Calculated properties

| compound | symmetry | case | experimental value | theory | remark | result |
|---|---|---|---|---|---|---|
| Cd4 Mg2 Se1 Te5 | Pmm2, no. 25 | - | - | HSE06 | - | calculated largest gap near E_F 1.919 eV; calculated gap between the highest occupied and lowest unoccupied levels 1.919 eV |
| HgO | P3221 | Ir substituting for Hg, 1 in 12 | undoped HgO (Pnma): band gap = 1.9 eV (powder) | r²SCAN+rVV10 | - | calculated largest gap near E_F 0.292 eV; calculated gap between the highest occupied and lowest unoccupied levels 0.000 eV |
| Ge4 Hf1 N8 Si1 | R3m, no. 160 | substitutional O impurity at the N site (next to 1 Si), 1 out of 32 | - | HSE06 | - | calculated largest gap near E_F 2.517 eV; calculated gap between the highest occupied and lowest unoccupied levels 0.000 eV |
| Ag1 Au1 Ba1 Se4 Sn1 | C2, no. 5 | - | - | OFR2 | - | calculated largest gap near E_F 0.508 eV; calculated gap between the highest occupied and lowest unoccupied levels 0.508 eV |
| ordered MgS0.5Te0.5 | R3m, no. 160 | - | - | GW (G₀W₀@r²SCAN) | - | calculated largest gap near E_F 2.860 eV; calculated gap between the highest occupied and lowest unoccupied levels 2.860 eV |
| Cd2 P4 Sr3 | C2/m, no. 12 | substitutional C impurity at the P site (8-fold site), 1 out of 16 | - | HSE06 | - | calculated largest gap near E_F 0.289 eV; calculated gap between the highest occupied and lowest unoccupied levels 0.289 eV; net spin magnetic moment per cell 1 μB; highest spin magnetic moment among all atomic sites 0.276 μB |
| hexagonal diamond Si | P63/mmc, no. 194 | - | band gap = 1.2 eV (4-layer polytype, optical transmission) | TASK | - | calculated largest gap near E_F 0.885 eV; calculated gap between the highest occupied and lowest unoccupied levels 0.885 eV |
| PdF4 | I41md | Au substituting for Pd, 1 in 8 | - | HSE06 | - | calculated largest gap near E_F 2.230 eV; calculated gap between the highest occupied and lowest unoccupied levels 2.230 eV; net spin magnetic moment per cell 1 μB; highest spin magnetic moment among all atomic sites 0.434 μB |
| CdZn5O6 | C2/m | neutral Cd-on-Zn antisite (site 3 of 3), 24-atom cell | - | HSE06 | - | calculated largest gap near E_F 2.041 eV; calculated gap between the highest occupied and lowest unoccupied levels 2.041 eV |
| layered LiNbO2 | - | substitutional Na impurity at the Li site, 1 out of 8 | - | MS2 | - | calculated largest gap near E_F 1.851 eV; calculated gap between the highest occupied and lowest unoccupied levels 1.851 eV |
| Rb4K2Fe2O5 | Cm | - | - | DSH | - | calculated largest gap near E_F 3.416 eV; calculated gap between the highest occupied and lowest unoccupied levels 3.416 eV; highest spin magnetic moment among all atomic sites 3.726 μB |
| Cl1 Gd1 H2 O2 | P21/m, no. 11 | substitutional Hf impurity at the Gd site, 1 out of 4 | - | HSE06 | doubtful: the result may owe much to the strain of another method's geometry | calculated largest gap near E_F 5.105 eV; calculated gap between the highest occupied and lowest unoccupied levels 0.484 eV |
| V2SiO5 | I41/amd | - | - | HISS | - | calculated largest gap near E_F 3.660 eV; calculated gap between the highest occupied and lowest unoccupied levels 3.660 eV; highest spin magnetic moment among all atomic sites 1.686 μB |
| Cu2ZnSnS4 | I-42m | Be substituting for Sn, 1 in 4 | - | r2SCAN | doubtful: the moment doesn't fit the electron count, so bands are partly filled on this k-mesh | calculated largest gap near E_F 0.530 eV; calculated gap between the highest occupied and lowest unoccupied levels 0.000 eV |
| Mg1 O8 Sn3 Zn1 | Cm, no. 8 | neutral native Sn interstitial, 26-atom host supercell | - | PBE0 | - | calculated largest gap near E_F 2.761 eV; calculated gap between the highest occupied and lowest unoccupied levels 2.761 eV |
| Br2 Ca1 H1 | P-1, no. 2 | substitutional Te impurity at the Br site (site 2 of 2), 1 out of 16 | - | LDA | - | calculated largest gap near E_F 3.430 eV; calculated gap between the highest occupied and lowest unoccupied levels 0.114 eV |
| Al1 O6 Y3 | R-3, no. 148 | - | - | r²SCAN+D3(BJ)-ATM | - | calculated largest gap near E_F 5.283 eV; calculated gap between the highest occupied and lowest unoccupied levels 5.283 eV |
| Mg2 Pb2 S5 Sn1 | R3m, no. 160 | - | - | HSE06 | - | calculated largest gap near E_F 0.760 eV; calculated gap between the highest occupied and lowest unoccupied levels 0.760 eV |
| Al1 Li1 O6 Si2 | C222, no. 21 | neutral O vacancy (3-fold site), 40-atom host supercell | - | r2SCAN | - | calculated largest gap near E_F 4.842 eV; calculated gap between the highest occupied and lowest unoccupied levels 4.842 eV |
| C3 Ca2 Na2 O9 | Amm2, no. 38 | - | optical gap = 6.05 eV (powder, UV cutoff edge in diffuse reflectance) | DD-RSH-CAM | - | calculated largest gap near E_F 9.580 eV; calculated gap between the highest occupied and lowest unoccupied levels 9.580 eV |
| H6 Na2 O6 Pt1 | P-3, no. 147 | substitutional Sr impurity at the Na site, doped with 16.7% strontium | - | HSE06+D3(BJ) | - | calculated largest gap near E_F 3.377 eV; calculated gap between the highest occupied and lowest unoccupied levels 0.000 eV; net spin magnetic moment per cell 1 μB; highest spin magnetic moment among all atomic sites 0.214 μB |
| Al1 Bi1 F6 | R-3, no. 148 | substitutional Sn impurity at the Bi site, 1 out of 4 | - | HISS | - | calculated largest gap near E_F 3.486 eV; calculated gap between the highest occupied and lowest unoccupied levels 2.188 eV; net spin magnetic moment per cell 1 μB; highest spin magnetic moment among all atomic sites 0.334 μB |
| Na4 Ni1 O6 Te1 | P-1, no. 2 | - | - | r²SCAN+rVV10 | - | calculated largest gap near E_F 2.364 eV; calculated gap between the highest occupied and lowest unoccupied levels 2.364 eV |
| In3 S1 Se2 | P3m1, no. 156 | substitutional P impurity at the Se site (site 1 of 4), 1 out of 12 | - | M08-HX | doubtful | calculated largest gap near E_F 1.899 eV; calculated gap between the highest occupied and lowest unoccupied levels 1.899 eV |
| Br4 I2 K2 Te1 | C2/m, no. 12 | neutral K vacancy, 36-atom host supercell | - | HSE06 | - | calculated largest gap near E_F 2.345 eV; calculated gap between the highest occupied and lowest unoccupied levels 0.000 eV |
| Cs2 O7 U2 | C2/m, no. 12 | substitutional Ba impurity at the Cs site, doped with 25% barium | - | r²SCANh | - | calculated largest gap near E_F 1.941 eV; calculated gap between the highest occupied and lowest unoccupied levels 0.531 eV; net spin magnetic moment per cell 1 μB; highest spin magnetic moment among all atomic sites 0.702 μB |
| Ba1 P3 Pt2 | P21/c, no. 14 | - | - | HSE06 | - | calculated largest gap near E_F 0.494 eV; calculated gap between the highest occupied and lowest unoccupied levels 0.494 eV |
| NbW2ReSe8 | Imm2 | neutral Se vacancy (site 2 of 4), 24-atom cell | - | N12-SX | - | calculated largest gap near E_F 0.471 eV; calculated gap between the highest occupied and lowest unoccupied levels 0.471 eV |
| orthorhombic AgCNS | Pnnm, no. 58 | substitutional Te impurity at the Ag site, 1 out of 8 | AgCNS (C2/c): band gap = 3.4 eV (powder, nanostructure, diffuse reflectance) | DD-r²SCANH | - | calculated largest gap near E_F 2.181 eV; calculated gap between the highest occupied and lowest unoccupied levels 1.841 eV; net spin magnetic moment per cell 1 μB; highest spin magnetic moment among all atomic sites 0.171 μB |
| In3 N8 Sc4 Y1 | P2/m, no. 10 | substitutional Ca impurity at the Sc site (site 2 of 2), 1 out of 12 | - | PBEsol | - | calculated largest gap near E_F 1.152 eV; calculated gap between the highest occupied and lowest unoccupied levels 0.000 eV |
| Li5 N4 Re1 | Pmmn, no. 59 | substitutional Tc impurity at the Re site, 1 out of 4 | - | TASK | - | calculated largest gap near E_F 3.380 eV; calculated gap between the highest occupied and lowest unoccupied levels 3.380 eV |
| MgSn2ZnO4 | Pm | neutral Zn vacancy, 32-atom cell | - | TM | - | calculated largest gap near E_F 0.924 eV; calculated gap between the highest occupied and lowest unoccupied levels 0.259 eV |